Computed values

B2BaCu2O6 (I4/mcm, No. 140)
functional: MACE-MPA-0 (machine-learned potential)
remark: not the ground state
elastic modulus C44: 4.82 GPa
maximum zone-centre vibrational frequency of the computational cell: 1248 cm⁻¹
ν_VRH: 0.324

CrVO4 (chromium(III) vanadate) (I4_1md, No. 109), (1 1 0)-oriented surface, d_slab = 4.6 Å
functional: PBE
surface formation energy: 0.54 J m-2

α-SnSe (Pnma)
functional: rev-vdW-DF2
unit-cell parameter a: 11.70 Å
cell parameter along the b axis: 4.194 Å
unit-cell parameter c: 4.477 Å
theoretical density: 5.977 g cm⁻³
mean nearest-neighbour distance: 2.779 Å
average spacing between adjacent layers: 5.849 Å
experimental value: a = 11.48, b = 4.15, c = 4.43 Å (orthorhombic Pnma layered, ceramic, 300 K, Pnma setting, XRD, on the paper's own axes), density = 6.18 g/cm³ (orthorhombic distorted rock salt, 300 K)

ruthenium nickel silicide RuNiSi4 (P4/mmm, No. 123), (1 0 1)-oriented surface, d_slab = 6.3 Å
functional: PBEsol
surface formation energy: 1.28 J m-2

Au2AgPd intermetallic (P-6m2, No. 187), (11-20)-oriented surface, d_slab = 5.8 Å
functional: PBE
work function φ: 4.69 eV

CdMgTe2 (P3m1), Sb substituting for Te (next to 1 Cd and 3 Mg), 1 in 18
functional: r²SCAN0
calculated largest eigenvalue gap in the neighborhood of the Fermi level: 1.618 eV
calculated energy gap between occupied and unoccupied states: 1.226 eV
largest local magnetic moment (spin contribution): 0.290 Bohr magnetons

MoN (molybdenum mononitride) (P6_3/mmc, No. 194), (11-20)-oriented surface, d_slab = 4.3 Å
functional: AM05
remark: doubtful: it includes the strain energy of another functional's geometry
surface formation energy: 2.70 J m-2

SeTeW (P6_3mc, No. 186), neutral Se-site vacancy (V_Se), 24-atom simulation cell, with respect to the elemental phases
functional: r²SCAN
remark: doubtful: it includes the strain energy of another functional's geometry
defect formation energy: 3.64 eV